With GGA-PBEsol, we obtain for AlPo2Tl (I4/mcm) a lowest optical phonon frequency at Γ (imaginary shown as negative) of 20.15 cm^-1.
Calculations on a slab model of the (110) surface of Al4CoCuRu2 (roughly 8 Å in thickness, outermost Al sites occupied by Ni) with HSE yield a computed E_gap of 0.00 eV.
Calculations on Pb substituting for Al in Ti4AlCN2 (P63/mmc) (25% Pb) with r²SCAN yield an a-axis length of 3.024 Å, a unit cell dimension c of 23.57 Å, an average of the 12 shortest interatomic distances from the doping site of 3.005 Å and an atomic volume change ΔΩ/Ω0 of 1.839 %.
In experiments on Cu4Pd (P42/m), the volume is 12.44 Å³/atom (diffraction). With GGA-PBEsol, we obtain for Cu4Pd (C2/m) (remark: doubtful: it relaxed to a cell whose proportions differ from the given one's by over 8%) an average volume per atom of 12.0 A^3/atom.
With AM05, we obtain for the (110) GeRu5Si4 surface (P4/mmm) (8.3-Å-thick slab) an average DOS within approximately ±0.2 eV of the Fermi level of 0.433 states/eV per atom.
With r2SCAN+SOC, we obtain for P substituting for C (site 1 of 3) in HfZrCN (P3m1) (8.33% P) an average DOS within approximately ±0.4 eV of the Fermi level of 0.247 states/eV per atom.
With r2SCAN+rVV10, we obtain for the (100) CoGeMg surface (P4/nmm) (13.4-Å-thick slab) an E_vac − EF of 4.37 eV.
With HISS, we obtain for a neutral Bi-on-Cu antisite in BiCuGeY2 (P63/mmc) (simulation box of 30 atoms) an average DOS within approximately ±0.4 eV of the Fermi level of 0.213 states/eV per atom.
Calculations on the (110) As3GaIn2 surface (C2221) (17.0-Å-thick slab) with GGA-PBEsol yield a surface energy of 0.81 J/m^2.
With HSE, we obtain for the (010) LaN2 surface (C2/c) (6.1-Å-thick slab) an E_vac − EF of 2.37 eV.
With r²SCAN, we obtain for As3Cd2PSn2 (Fmm2) a formation energy of -0.17 eV atom⁻¹.
Calculations on IrCuZn6 (Pmm2) with vdW-DF-cx yield an average DOS within approximately ±0.4 eV of the Fermi level of 0.291 states/eV per atom.
Calculations on Al3Hf2Zn (R-3m) with LDA (VWN) yield an average DOS within approximately ±0.4 eV of the Fermi level of 0.457 states/eV per atom.
Calculations on a neutral vacant S site (next to 3 Cr and 1 Ni) in Cr4GaNiS8 (I-4m2) (simulation box of 28 atoms) with r2SCAN+rVV10 (remark: doubtful: the cells may be in different spin or electronic states, so their differences needn't come from the stated change) yield an average DOS within approximately ±0.4 eV of the Fermi level of 0.236 states/eV per atom and a spin polarization near EF of 84.14 %.
Calculations on AsC2SiTi4 (P-6m2) with GGA-PBEsol yield an elastic modulus C33 of 301.7 GPa, an elastic modulus C44 of 155.1 GPa, a Hill-averaged Poisson ratio of 0.270, a longitudinal acoustic velocity (polycrystalline average) of 7.693 km s⁻¹, a speed of sound (shear waves, polycrystal) of 4.321 km s⁻¹ and a Debye temperature derived from elastic moduli of 612.2 K.
With r²SCAN, we obtain for a slab model of the (110) surface of HfScZn2 (roughly 9 Å in thickness, outermost Hf sites occupied by Ag) an average DOS within approximately ±0.2 eV of the Fermi level of 0.662 states/eV per atom.